3R-silver indium oxide, -1.2% uniaxial strain along [1-100]
functional: PBEsol
remark: without LO-TO splitting
highest optical phonon frequency at Γ: 603 cm-1
measured: unstrained AgInO2 (3-layer polytype, R-3m): highest zone-centre phonon 614 cm⁻¹ (powder, Raman)